Computed values

When BiN2F5 [Immm] (+3.6% shear strain between [010] and [100]) is calculated with r²SCAN+D3(BJ), the computed bandgap energy is 3.1 eV.
We ran PET-OMAD-S (machine-learned potential) on Ti3CN2 [Cm] (remark: without LO-TO splitting) and found that its top zone-centre optical mode is 634 cm-1.
When Ti2WSi2 [P4/mbm] is calculated with MS-PBEl, the density of states within about 0.2 eV of the Fermi energy is 0.386 states/eV per atom.
When TiNi2Al (Fm-3m) is measured, the Debye temperature is 411 K (calorimetric, low-temperature specific heat). We ran SevenNet-0 (machine-learned potential) on TiNi2Al [P63/mmc] and found that its elastic modulus C44 is 24.17 GPa, its VRH Poisson's ratio is 0.396, its longitudinal sound speed in the polycrystalline material is 6.041 km s⁻¹, its speed of sound (shear waves, polycrystal) is 2.511 km s⁻¹ and its elastic Debye temperature θ_D is 356.1 K.
We ran PET-MAD-S 1.6 (machine-learned potential) on TaSnSi2CGe3 [Cm] and found that its modulus of rigidity (Hill average) is 31.73 GPa, its Young's modulus (Voigt–Reuss–Hill average) is 83.85 GPa, its VRH Poisson's ratio is 0.321, its longitudinal sound speed in the polycrystalline material is 4.549 km s⁻¹, its speed of sound (shear waves, polycrystal) is 2.334 km s⁻¹ and its elastic Debye temperature θ_D is 282.7 K.
When Co4Al3Si [Im-3m] is calculated with hybrid DFT (HSE06), the density of states within about 0.4 eV of the Fermi energy is 0.269 states/eV per atom, the spin polarization ratio near the Fermi energy is 14.78 % and the maximum local spin moment is 0.833 μ_B.
We ran DFT-PBEsol on rock-salt calcia [Fm-3m] (uniaxial strain ∥ [110]: +3%, transverse dimensions constant) and found that its strain energy is 7.846 meV atom⁻¹ and its axial stress under uniaxial loading (tensile positive) is 6.090 GPa.
We ran r²SCAN+D3(BJ) on Hf3SSe2Te3 [P3m1] (ε_biax = -3% in the (0001) plane) (remark: doubtful) and found that its strain energy is 17.65 meV atom⁻¹.